First-principles data

Q: What does PW91 give for CsMn$_2$P$_2$ (I4/mmm, #139) (-0.8% biaxial strain in the (001) plane)?
A: The volume is 21.3 Å³/atom.
In the lab, unstrained CsMn2P2 (I4/mmm) shows a volume of 23.87 Å³/atom (diffraction).